pyrite-type SiN₂; r2SCAN+D3(BJ); wavenumber of the lowest-lying optical phonon at the Brillouin zone centre (negative if imaginary): 421.3 cm^-1; mean high-frequency relative permittivity: 5.179; long-wavelength refractive index n_∞ averaged over polarisation directions: 2.276; extraordinary minus ordinary refractive index: 0.000
InPO₄ (indium phosphate) (space group Cmmm), strained +3.6% in shear between [010] and [100]; r2SCAN meta-GGA (remark: without LO-TO splitting); top zone-centre optical mode: 873 cm^-1
Cd3In3P3Se2S (space group Cm), at 1 GPa; GGA-PBEsol; V/N: 26 Å³/atom
CuC₂N₃ (copper(I) dicyanamide) (space group Cmcm); HSE06+D3 (remark: without LO-TO splitting); top zone-centre optical mode: 2495 cm^-1 [experiment: highest zone-centre phonon 2294 cm⁻¹ (powder, Raman and infrared spectroscopy)]